According to DFT (PBEsol), ordered In0.5GaAl0.5O3 (No. 146) (-2.4% biaxial strain parallel to (0001)) has a mean electron effective mass of 0.26 electron masses.

According to LAK, Hg2Th (No. 194) (remark: doubtful: it includes the strain energy of another functional's geometry) has a formation energy of 0.08 eV per atom.

According to RPBE, MoS8Sn3 (No. 166) (-2.4% biaxial strain parallel to (11-20)) (remark: doubtful: the run may have ended in a false, metastable or unconverged electronic or spin state) has a net magnetic moment of 0.00 μB per atom.

According to DFT (PBE), O6RuSnSr2 (No. 87) (uniaxial strain ∥ [001]: -1.6%) has a lattice constant a of 5.706 Å, a lattice constant c of 8.064 Å, a density of 6.212 g/cm³, a mean distance to the nearest neighbour of 2.125 Å, a shortest distance from Ru to its first shell of neighbours of 1.955 Å and a longest distance from Ru to its first shell of neighbours of 2.047 Å.

At the DFT (PBE) level, ScBN2 (C2/m) (+2.4% biaxial strain in the (001) plane) shows a density of states within about 0.2 eV of the Fermi level of 0.081 states/eV per atom, an energy relative to the unstrained cell of 15.93 meV/atom and a mean in-plane stress, positive in tension of 11.15 GPa.

At the DFT (PBE) level, Li2Pt7Pd7 (Cm) (-1.6% biaxial strain in the (010) plane) shows a longest distance from Li to its first shell of neighbours of 2.806 Å and a strain normal to the (010) plane of 1.594 %.

According to DFT (PBEsol), AsMn3Ni3P2 (No. 174) has a volume of 11.4 Å³ per atom.

At the HSE06 hybrid DFT level, a sheet of SnHfSSe3 shows an ionization potential of 6.54 eV.

At the GW (G₀W₀@PBE) level, AlSb ((001) biaxial strain, ε∥ = +1.6%, ε⊥ = 0) shows a computed smallest direct gap of 2.029 eV. Experimentally, unstrained AlSb (F-43m) has a smallest direct gap of 2.22 eV (300 K).

According to DFT (PBEsol), Ga2Te5 (No. 87) (remark: without LO-TO splitting) has a highest zone-center phonon frequency of 227 cm⁻¹.

According to DFT (PBEsol), Rh2Si2Y (No. 139) (P = 6 GPa) has a volume of 15.5 Å³ per atom.

According to r2SCAN meta-GGA, Pd2Si (No. 225) has a lowest optical phonon at the zone centre (negative if imaginary) of 188.1 cm⁻¹.

At the MACE-MPA-0 (machine-learned potential) level, O6PbSc2Zr (No. 31) (+4.5% axial strain along [100] at fixed cross-section) shows an energy relative to the unstrained cell of 15.04 meV/atom and a uniaxial stress, positive in tension of 7.773 GPa.

At the SevenNet-0 (machine-learned potential) level, BiNbO6Sr2 (No. 123) shows a volume of 15.6 Å³ per atom.

At the DFT-LDA level, C2SiZr (No. 160) (remark: doubtful: it includes the strain energy of another functional's geometry) shows a formation energy of 0.05 eV per atom.

At the DFT (PBEsol) level, BiNbO6Pb2 (No. 25) (remark: doubtful) shows a hole mass (harmonic mean over directions) of 1.493 m_e.

At the PBE+D3(BJ) level, GaSbSe2Te (No. 12) (+2% biaxial strain parallel to (100)) shows a computed band gap of 0.00 eV.

At the r2SCAN meta-GGA level, wurtzite InSb (uniaxial strain ∥ [1-100]: +1.5%) (remark: without LO-TO splitting) shows a highest zone-center phonon frequency of 174 cm⁻¹. As measured, unstrained InSb (F-43m) has a highest zone-centre phonon of 179.5 cm⁻¹ (300 K, THz-TDS and far-FTIR reflectivity).

According to PET-OMAD-S (machine-learned potential), MoN6Zr5 (No. 187) has an elastic constant C44 of 124.5 GPa, a Poisson's ratio (Hill average) of 0.276, a longitudinal speed of sound in a polycrystal of 7.338 km/s, a transverse speed of sound in a polycrystal of 4.083 km/s and an elastic Debye temperature of 602.2 K.

According to DFT (PBEsol), ordered Sn0.25Si0.75O2 (No. 47) (-2% biaxial strain parallel to (001)) has a longest distance from Si to its first shell of neighbours of 1.910 Å and a strain normal to the (001) plane of 0.535 %.

At the r2SCAN+D3(BJ) level, AlB5N6 (No. 38) (remark: doubtful: it includes the strain energy of another functional's geometry) shows a formation energy of -1.16 eV per atom.

At the DFT (PBEsol) level, ordered W0.75Mo0.25O3 (No. 123) (shear strain of +1.12% between the [100] and [001] directions) shows a computed smallest direct gap of 0.240 eV.

At the DFT-LDA level, KScAg4O4 (I-4m2) (at 10 GPa) (remark: doubtful) shows a hole mass (harmonic mean over directions) of 1.532 m_e.

According to r2SCAN meta-GGA, natrotantite (Na2O11Ta4) has a lattice constant a of 6.222 Å, a lattice constant c of 36.73 Å, a density of 7.653 g/cm³ and a mean distance to the nearest neighbour of 2.037 Å. Experimentally, it has a = 6.209, c = 36.619 Å (natrotantite) and a density of 7.706 g/cm³ (natrotantite, calculated from X-ray cell).

According to r2SCAN meta-GGA, a two-dimensional (2D) nanosheet of MnPS3 has a largest spin moment on one atom of 3.475 μB.

According to DFT (PBE), HfO6Ti2 (No. 21) has a longest distance from Ti to its first shell of neighbours of 1.822 Å.

At the rSCAN level, C3Si2Ta (No. 8) (remark: doubtful: it includes the strain energy of another functional's geometry) shows a formation energy of 0.55 eV per atom.

At the MACE-MPA-0 (machine-learned potential) level, CoCu4Ni2 (No. 44) shows a volume of 11.5 Å³ per atom.

According to DFT (PBE), Ca2FeO6Sb (No. 11) (+3% biaxial strain parallel to (100)) (remark: not the ground state) has a largest spin moment on one atom of 3.927 μB, an energy relative to the unstrained cell of 14.84 meV/atom and a mean in-plane stress, positive in tension of 6.803 GPa.

According to SevenNet-l3i5+D3(BJ) (machine-learned potential), CuAu-ordered GaP0.5As0.5 (No. 115) has a volume of 21.3 Å³ per atom.

According to r2SCAN meta-GGA, BaBiNaO6Zr (No. 129) (uniaxial strain ∥ [110]: -0.5%) has an energy relative to the unstrained cell of 0.366 meV/atom and a uniaxial stress, positive in tension of -1.385 GPa.

At the DFT (PBEsol) level, ordered Cd0.4Mg0.6O (No. 119) shows a volume of 13.5 Å³ per atom.